Simulation summary

optB86b-vdW gives 3R-niobium disulphide a volume of 19 Å³ per atom.
HSE06 predicts that monoclinic AgCuTiTe$_3$ (space group C2/m, monoclinic) has a volume of 25 Å³ per atom.
r2SCAN predicts that CrZr23N12 (space group Pmm2) has a volume of 16 Å³ per atom.
HSEsol predicts that orthorhombic Mg$_4$TeSe$_3$ (space group Pmn2$_1$, orthorhombic) has a volume of 28 Å³ per atom.
HSE06 gives orthorhombic InPO$_4$ (indium(III) phosphate) (space group Pnma, orthorhombic) a volume of 13 Å³ per atom. In experiments on InPO4 (Cmcm), the volume is 11.75 Å³/atom (diffraction).
r2SCAN gives Ag2In2GeS6 (space group Cc) a volume of 24 Å³ per atom.
r2SCAN predicts that tetragonal CaNiC (space group P4$_2$/mmc, tetragonal) has a volume of 16 Å³ per atom.
r2SCAN+rVV10 gives rhombohedral Li$_2$Pd$_3$Sn$_2$ (space group R3m, rhombohedral) a volume of 17 Å³ per atom.
PBEsol gives Ti3O4 (space group I4/mmm) a volume of 10 Å³ per atom.
r2SCAN predicts that AcAu3Zn2 (space group Cmcm) has a volume of 21 Å³ per atom.
r2SCAN predicts that CaAu12 (space group I4/mmm) has a volume of 19 Å³ per atom.
HSE06 predicts that monoclinic SiTeS (space group C2/m, monoclinic) has a volume of 38 Å³ per atom.
r2SCAN gives trigonal K$_2$Cd$_3$SiP$_4$ (space group P$\bar{3}$m1, trigonal) a volume of 24 Å³ per atom.
r2SCAN predicts that cubic CeNi$_4$In (space group F$\bar{4}$3m, cubic) has a volume of 15 Å³ per atom.
r2SCAN+rVV10 predicts that defect chalcopyrite HgIn2Te4 (space group I-4) has a volume of 35 Å³ per atom. In experiments on it, the volume is 33.81 Å³/atom (diffraction).
SCAN predicts that LiTaO2 (space group P63/mmc) has a volume of 9 Å³ per atom.
r2SCAN+U gives Mg3Fe3(AsO4)4 (space group P21/c) a volume of 12 Å³ per atom.
r2SCAN predicts that tetragonal Al8Cu4Tb (space group I4/mmm, no. 139) has a volume of 15 Å³ per atom.
r2SCAN gives monoclinic Y$_2$O$_2$(O$_2$) (space group C2/m, monoclinic) a volume of 13 Å³ per atom. As measured, Y2O2(O2) (P21/c) has a volume of 17.16 Å³/atom (diffraction).
HSE06+D3 predicts that L-antimony(III) oxide fluoride has a volume of 16 Å³ per atom. In the lab, it shows a volume of 16.62 Å³/atom (diffraction).
r2SCAN+U gives alpha-MnMoO4-type CrVO4 (space group C2/m) a volume of 12 Å³ per atom. Measurements on it find a volume of 11.66 Å³/atom (293 K, diffraction).
r2SCAN+U gives cubic Y$_3$VO$_6$ (space group Ia$\bar{3}$, cubic) a volume of 14 Å³ per atom.
r2SCAN+rVV10 predicts that rhombohedral K$_3$GdI$_3$Br$_3$ (space group R3, rhombohedral) has a volume of 41 Å³ per atom.
HSE06+D3 gives rhombohedral MgCdTeSe (space group R3m, rhombohedral) a volume of 29 Å³ per atom.